DFT results

Task: estimate the GGA-PBEsol result for CsRbSn2O3 (space group C2) (on the lattice of CsKSn2O3) (remark: doubtful).
Answer: mean electronic relative permittivity 4.931 and long-wavelength refractive index (mean over directions) 2.221

Task: estimate the HSE result for Ge1 Mg2 N4 Sn1 (space group I$\bar{4}$, no. 82).
Answer: elastic constant C13 129.1 GPa, elastic constant C33 194.4 GPa, elastic constant C44 123.9 GPa, Poisson's ratio (Hill average) 0.281, longitudinal speed of sound in a polycrystal 7.258 km/s and transverse speed of sound in a polycrystal 4.005 km/s

Task: estimate the r²SCAN result for Mo1 Si2 W1 (space group P2$_1$/m, no. 11).
Answer: mean distance from the Mo site to its 7 nearest neighbours 2.565 Å

Q: What does GGA-PBEsol give for Hg4 S2 Te3 Zn1 (space group R3m, no. 160) (remark: without LO-TO splitting)?
A: The highest zone-center phonon frequency is 264 cm-1.

Task: estimate the HSE result for Al1 Nb1 O6 Sr2 (space group I4/m, no. 87) (remark: doubtful).
Answer: volume 11.7 Å³/atom

Task: estimate the MACE-MPA-0 (machine-learned potential) result for Mo4 Nb3 Ti1 (space group P4/mmm, no. 123).
Answer: elastic constant C44 23.40 GPa, Poisson's ratio (Hill average) 0.390, longitudinal speed of sound in a polycrystal 5.748 km/s, transverse speed of sound in a polycrystal 2.439 km/s and elastic Debye temperature 320.9 K

Task: estimate the AM05 result for Ta3 Ti5 (space group P4/mmm, no. 123) (remark: doubtful: it relaxed to a cell whose proportions differ from the given one's by over 8%).
Answer: formation energy 0.10 eV/atom

Task: estimate the HSE result for Ga2 N3 Sc1 Zr6 (space group C2/m, no. 12).
Answer: lowest optical phonon at the zone centre (negative if imaginary) 35.26 cm⁻¹

Q: What does HSE12s give for Ga2 Ni1 Zr6 (space group P$\bar{6}$2m, no. 189) (at 6 GPa)?
A: The computed band gap is 0.00 eV.

Task: estimate the r²SCAN result for Nb11Ni (space group Immm).
Answer: lowest optical phonon at the zone centre (negative if imaginary) 106.1 cm⁻¹

Q: What does vdW-DF-C09 give for Al2 O6 Sr1 Ti1 (space group R$\bar{3}$, no. 148) (remark: doubtful: it includes the strain energy of another functional's geometry)?
A: The formation energy is -3.40 eV/atom.

Task: estimate the SOGGA11 result for Ta2HfW3 (space group Cmmm).
Answer: formation energy 0.05 eV/atom

Task: estimate the r²SCAN result for Co1 Lu1 O1 P1 (space group P4/nmm, no. 129) (+1.5% (001) biaxial strain).
Answer: strain normal to the (001) plane -1.434 %

Task: estimate the GGA-PBEsol result for La1 Ni1 P2 Pd1 (space group I$\bar{4}$m2, no. 119).
Answer: density of states within about 0.2 eV of the Fermi level 0.351 states/eV per atom, shear modulus (Hill average) 68.05 GPa, Young's modulus (Hill average) 176.1 GPa, elastic constant C11 222.8 GPa, elastic constant C12 92.07 GPa and elastic constant C13 109.1 GPa

Q: What does LMBJ give for Pt2AgS3 (space group P-3m1)?
A: The mean electron effective mass is 0.37 m_e.

Task: estimate the WC result for Cl1 O3 Rb1 (space group R3m, no. 160) (fixed CsO$_3$Cl cell).
Answer: computed band gap 4.85 eV

Task: estimate the r²SCAN result for In1 Nb1 O4 (space group C2/m, no. 12).
Answer: lowest optical phonon at the zone centre (negative if imaginary) 79.16 cm⁻¹, mean lattice thermal conductivity at 300 K 6.652 W/(m K) and mean lattice thermal conductivity at 300 K with a single isotope of each element 6.656 W/(m K)

Q: What does HSE give for Ag2 Ca3 Zn1 (space group P4/mmm, no. 123)?
A: The density of states within about 0.2 eV of the Fermi level is 0.603 states/eV per atom.

Task: estimate the rVV10 result for Al1 Hg1 I1 S1 (space group P3m1, no. 156).
Answer: formation energy -0.76 eV/atom

Q: What does r²SCAN give for F6 Ge1 Li1 Rb1 (space group P312, no. 149) ([0001]–[1$\bar{1}$00] shear strain: +3.6%)?
A: The static dielectric constant is 4.9.

Q: What does LDA give for Pd2 V1 Zn1 (space group P4/mmm, no. 123)?
A: The lowest optical phonon at the zone centre (negative if imaginary) is 109.7 cm⁻¹.

Task: estimate the r²SCAN result for Ta4CN3 (space group Pmm2).
Answer: volume 10.9 Å³/atom

In experiments on unstrained LiNbO3 (R3c), the optical gap is 3.85 eV (optical absorption).
Task: estimate the MGGAC result for ferroelectric LiNbO$_3$ ([0001]–[1$\bar{1}$00] shear strain: +1.2%).
Answer: computed band gap 4.15 eV

Q: What does MACE-MPA-0 (machine-learned potential) give for HfTiAsP (space group P-6m2) (remark: without LO-TO splitting)?
A: The highest zone-center phonon frequency is 324 cm-1.